Computed values

- BaAgSi3 (#107): mBEEF calculated band-gap energy 0.00 eV
- AgAlTe2 (#122): AM05 calculated band-gap energy 1.13 eV [experiment: band gap 2.27 eV]
- MgZnS2 (#122), under 2 GPa pressure: DD-r2SCANH calculated band-gap energy 4.93 eV
- Lu4Ir2AgAuC2 (I4/mmm): TPSS calculated band-gap energy 0.00 eV
- layered perovskite K2SrTa2O7: LDA calculated band-gap energy 1.97 eV [experiment: optical gap 3.8 eV (roughly, at an unstated temperature, by diffuse reflectance, on a powder)]
- ZrSe2 (#36): rVV10 calculated band-gap energy 0.38 eV [experiment: ZrSe2 (1T, P-3m1): band gap 1.1 eV]
- Hg2STe (#122): r2SCAN calculated band-gap energy 0.00 eV
- SrAgBi (P-6m2): PBEsol calculated band-gap energy 0.00 eV
- BeZnTe2 (#8): HSE06 calculated band-gap energy 2.75 eV
- Rb2Li2ThO4 (#12), (010) plane strained biaxially by +1.5%: r2SCAN+D3(BJ)-ATM calculated band-gap energy 4.21 eV
- NiAsTe (Pmn21): PBEsol+DMFT calculated band-gap energy 0.00 eV
- Sc6WO12 (#148): HSE06 calculated band-gap energy 4.79 eV
- tetragonal WO3 (#129), shear strain of +4.5% between the [001] and [110] directions: r2SCAN0 calculated band-gap energy 2.79 eV [experiment: unstrained WO3 (phase not stated): band gap 2.7 eV (indirect, approximate)]
- ZrVInC (P-3m1): r2SCAN calculated band-gap energy 0.00 eV
- VWRhPt (#47): LDA calculated band-gap energy 0.00 eV
- NaLiRaSnSe4 (#82), +1.2% [001] uniaxial strain: DD-PBE0 calculated band-gap energy 3.23 eV
- In2SbGaAlAs5 (Cm), +1.5% uniaxial strain along [001]: B1WC calculated band-gap energy 0.77 eV
- YInGa2N4 (#82): GW (G₀W₀@HSE06) calculated band-gap energy 2.56 eV
- TiPdZn2 (#44): HSE06 calculated band-gap energy 0.00 eV
- Li2AcBSeS3 (Cm): HSE06 calculated band-gap energy 2.64 eV
- Pd2InSn (#123), keeping the Pd2InAl lattice: N12 calculated band-gap energy 0.00 eV
- Rb5AuI4 (#139), (001) plane strained biaxially by +1%: HSE06 calculated band-gap energy 3.53 eV
- AgSb2 (P-3m1): r2SCAN calculated band-gap energy 0.00 eV
- CaC2-type BaO2, -3% [100] uniaxial strain: DD-r2SCANH calculated band-gap energy 5.13 eV